First-principles data

- 2D heterostructure WS2/ZrS2: HSE06 with r²SCAN's spin-orbit shift computed band gap of ZrS2 1.98 eV, computed band gap of WS2 2.04 eV
- film of hexagonal K3P (10-10) on orthorhombic ScAlN2 (100) [wurtzite (11-20)]: r²SCAN+rVV10 work of separation 0.842 J/m^2, shortest interatomic distance across the interface 2.28 Å, interface dipole potential -2.31 eV
- monoclinic HfZrO4 (001) [ferroelectric hafnia (100)] covered by hcp Tl (10-10): r²SCAN+rVV10 with HSE06 band edges (remark: this method failed a lab check: a barrier's change between two metals on one substrate) barrier height ΦBn 1.07 eV, barrier height ΦBp 4.65 eV
- P213 RhSi(100) on Fm-3m NbC(100): r²SCAN+rVV10 work of separation 2.60 J/m^2, shortest interatomic distance across the interface 2.07 Å, contact potential difference Φ(RhSi) − Φ(NbC) 0.979 eV
- amorphous Y0.6Ge0.4O1.7 on GaN: r²SCAN with hybrid band edges (remark: a learned potential made the glass; this method failed a lab check: barrier for electrons) ΔEc (Y0.6Ge0.4O1.7 relative to GaN) 1.30 eV
- α-antimony telluride: DFT-r2SCAN volume per atom 34 Å³/atom [experiment: volume 31.97 Å³/atom (302 K, diffraction)]
- Fm-3m Li2S(111) on Fm-3m CaS(100): r²SCAN+rVV10 work of separation 0.417 J/m^2, shortest interatomic distance across the interface 2.48 Å, interface dipole potential -0.312 eV
- Pm-3m ScPd3(100) on Pmc21 InGaN2(100) [wurtzite (11-20)]: r²SCAN+rVV10 shortest interatomic distance across the interface 2.03 Å, interface dipole potential -0.218 eV
- La2AlSb4 (lanthanum aluminum antimonide) (P-4m2): r²SCAN+rVV10 (remark: the crystal is unstable) energy released on reaction with solid magnesium 1.19 eV per Mg atom
- β-(AlxIn1−x)2O3 (x = 0.75)/β-AlGaO3 heterojunction, coherently strained to (010)-oriented β-Ga2O3: a dielectric-dependent hybrid with spin–orbit coupling ΔEc (β-AlGaO3 relative to β-Al1.5In0.5O3) 0.270 eV, computed band gap of β-Al1.5In0.5O3 6.08 eV, computed band gap of β-AlGaO3 6.12 eV
- hexagonal Sr3GaN3 (0001) covered by fcc Au (111): r²SCAN+rVV10 with HSE06 band edges (remark: this method failed a lab check: a barrier's change between two metals on one substrate) barrier height ΦBn 0.0222 eV, barrier height ΦBp 1.40 eV
- orthorhombic GeS (100) covered by monoclinic ScAl3N4 (010) [wurtzite (11-20)], coincidence cell 2: r²SCAN+rVV10 with HSE06 band edges ΔEv (ScAl3N4 relative to GeS) -1.97 eV, ΔEc (ScAl3N4 relative to GeS) 1.38 eV